DFT results

rVV10 predicts that TiPtS<sub>2</sub>Se<sub>2</sub> (P-3m1) (at 6 GPa) has a density of states within about 0.2 eV of the Fermi level of 0.247 states/eV per atom.
HSE06 predicts that chalcopyrite ZnGeAs<sub>2</sub> (I-42d) has a volume of 22.8 Å³/atom. Measurements on it find a volume of 22.40 Å³/atom (diffraction).
sX-LDA gives MgCu<sub>2</sub>SiS<sub>4</sub> (Pmn2<sub>1</sub>) (-3.6% (010) biaxial strain) a calculated smallest direct gap of 3.180 eV. Measurements on unstrained MgCu2SiS4 (Pmn21) find an optical gap of 3.2 eV (at an unstated temperature, by diffuse reflectance).
rev-vdW-DF2 predicts that C (Fd-3m) (+2.4% uniaxial strain parallel to [111]) has an energy relative to the unstrained cell of 11.34 meV/atom and a uniaxial stress, positive in tension of 25.80 GPa.
r2SCAN gives La<sub>4</sub>Sc<sub>4</sub>SeS (C2/m) an energy of formation of -0.62 eV/atom.
r2SCAN gives MgAg<sub>2</sub>SiTe<sub>4</sub> (I-42m) (under biaxial strain of -3% in the (100) plane, other dimensions fixed) (remark: without LO-TO splitting) a top optical phonon of 368 cm-1.
PET-MAD-S 1.6 (machine-learned potential) gives alpha-NbPd<sub>3</sub> (under +3.6% shear between [110] and [001]) (remark: without LO-TO splitting) a top optical phonon of 205 cm-1.
PBEsol predicts that BiNbO<sub>4</sub> (Cmc2<sub>1</sub>) (+0.75% uniaxial strain parallel to [010]) has a calculated smallest direct gap of 2.768 eV. Experiment gives unstrained BiNbO4 (P-1) a band gap of 3.36 eV (powder, diffuse reflectance).